* CdZn3O4 (space group Amm2): GGA-PBEsol (remark: without LO-TO splitting) top optical phonon 572 cm-1
* Sn4AsF4Cl (space group Cm, monoclinic): vdW-DF2 volume 25.2 Å³/atom
* AlCr2VO6 (space group R3, rhombohedral), (0001) plane strained biaxially by +2%: r²SCAN+rVV10 (remark: not the ground state) calculated band gap 0.95 eV
* Ag3LiCl2Br2 (space group P4mm, tetragonal), uniaxial strain ε = +2% along [100]: rSCAN calculated band gap 1.36 eV
* Ti2Zr2HfN5 (space group R3m, rhombohedral), (0001) plane strained biaxially by -0.75%: GGA-PBEsol density of states within about 0.2 eV of the Fermi level 0.359 states/eV per atom, mean in-plane stress, positive in tension -3.803 GPa
* wurtzite lithium fluoride: PBE0 calculated smallest direct gap 10.73 eV; vs experiment: LiF (Fm-3m): band gap = 14.2 eV
* Ba2FeWO6 (space group Fm-3m): r²SCAN+rVV10 net moment 0.40 μB/atom
* TiNbN2 (space group P-6m2), at 4 GPa: LDA+SOC density of states within about 0.2 eV of the Fermi level 0.456 states/eV per atom, mean Fermi velocity 3.688 10⁵ m/s
* Sn2S3Te, 2D sheet, in the W2S3Te lattice: WC (remark: doubtful: the cells may differ in a second way, such as a distortion that only some of them made, so their differences needn't come from the stated change) calculated band gap 0.00 eV
* CdZnO2 (space group Cm, monoclinic), +2% biaxial strain parallel to (010), zero out-of-plane strain: GGA-PBE (remark: doubtful) energy relative to the unstrained cell 7.962 meV/atom
* GeCP2H5I3 (space group Amm2, orthorhombic): GGA-PBE (remark: without LO-TO splitting) top optical phonon 3114 cm-1
* Al3LuO6 (space group R3, rhombohedral): r²SCAN mean electron mass 0.42 m_e
* lithium metathioborate (space group P3m1, trigonal), uniaxial strain ε = +2% along [0001]: GW (G₀W₀@PBE) calculated band gap 1.90 eV
* TiZn2SiO6 (space group P4/mmm, tetragonal): rigid-ion Morse (force field) bulk modulus 188 GPa
* HgVLu (space group Fmm2, orthorhombic): GGA-PBE (remark: doubtful: it includes the strain energy of another functional's geometry) energy of formation 0.08 eV/atom
* InSc2YN4 (space group I-4m2, tetragonal), (001) plane strained biaxially by +2.25%: SevenNet-l3i5 (machine-learned potential) volume 13.2 Å³/atom
* Ge2Sb2Se2Te3 (space group Cm, monoclinic), uniaxial strain ε = +1.5% along [100]: GGA-PBEsol volume 28.7 Å³/atom
* MgCo4O5 (space group I-4): rigid-ion Morse (force field) elastic constant C44 60.83 GPa
* CaPbC2O6 (space group R-3): MACE-MPA-0 (machine-learned potential) elastic constant C44 25.01 GPa, Poisson's ratio (Hill average) 0.338, longitudinal speed of sound in a polycrystal 4.697 km/s, transverse speed of sound in a polycrystal 2.322 km/s, elastic Debye temperature 322.2 K
* TaBiSn2O6 (space group R-3, rhombohedral): r²SCAN mean electron mass 0.98 m_e
* Zn7S5Se2 (space group I-4m2, tetragonal): PET-MAD-S 1.6+D3(BJ) (machine-learned potential) shear modulus (Hill average) 32.91 GPa, Young's modulus (Hill average) 85.90 GPa, elastic constant C11 126.4 GPa, elastic constant C12 34.19 GPa, elastic constant C13 60.18 GPa, elastic constant C33 99.56 GPa
* Sb8Se6Te5S, sheet: DFT-LDA lattice constant a 4.046 Å, lattice constant b 11.29 Å, mean distance to the nearest neighbour 2.735 Å, height between the outermost atoms 11.33 Å, shortest distance from Te to its first shell of neighbours 2.830 Å, longest distance from Te to its first shell of neighbours 3.277 Å
* Zr2Sn2S7Se (space group P3m1): PBE+D3(BJ) volume 22.7 Å³/atom
* NbTaC2 (space group P-6, hexagonal): PET-MAD-S 1.6 (machine-learned potential) volume 12.3 Å³/atom
* PtPdCo (space group I4mm, tetragonal): LAK density of states within about 0.2 eV of the Fermi level 0.584 states/eV per atom, mean Fermi velocity 5.591 10⁵ m/s, spin polarisation near the Fermi level -51.51 %, largest spin moment on one atom 2.280 μB
* SbTe (space group P6_3/mmc, hexagonal), wurtzite-type initial configuration: PET-OMAD-S (machine-learned potential) energy of formation 0.19 eV/atom
* Zn2CdMgO4 (space group Pm, monoclinic), uniaxial strain ε = +1.2% along [010]: GGA-PBE longest distance from Mg to its first shell of neighbours 2.037 Å, mean transverse strain -0.413 %
* bismuth oxysulphide (space group R-3m, rhombohedral): PBE+D3(BJ) calculated smallest direct gap 1.719 eV
* ScGaN2 (space group R-3m), on the lattice of ScAlN2: GGA-PBEsol mean electron mass 0.47 m_e
* MoW2O6 (space group P3m1, trigonal): r²SCAN+rVV10 mean electron mass 0.63 m_e
* diopside (calcium magnesium disilicate), uniaxial strain ε = -1.5% along [010]: GGA-PBE longest distance from Ca to its first shell of neighbours 2.801 Å, mean transverse strain 0.345 %
* Si3C2Ge (space group P3m1, trigonal): DFT-LDA energy of formation 0.15 eV/atom